DFT results

formula & space group & system & functional & mean atomic volume [Å^3/atom] & experiment \\
\hline
C$_{3}$Si$_{7}$ & Cm & - & PBEsol & 14 & - \\
Nb5Se4 & I4/m & - & PBEsol & 18 & - \\
RbCrTe$_{2}$O$_{8}$ & P$\bar{3}$ & - & PBEsol & 17 & - \\
Ga$_{2}$Al$_{6}$P$_{6}$BiSb & Cm & at a pressure of 0.5 GPa & GFN1-xTB (tight binding) & 23 & - \\
NaAlTe$_{2}$ & P$\bar{3}$m1 & - & PBEsol & 26 & - \\
CO2-III & Cmce & +2.25% biaxial strain in the (010) plane & PET-MAD-S 1.6+D3(BJ) (machine-learned potential) & 14 & unstrained CO2 (Pa-3): volume 14.82 Å³/atom (150 K, diffraction) \\
Zr$_{3}$NiO & Cmcm & - & PET-MAD-S 1.6 (machine-learned potential) & 16 & - \\
Ti5Cu3Ga2 & P3m1 & - & PET-OMat-S (machine-learned potential) & 16 & - \\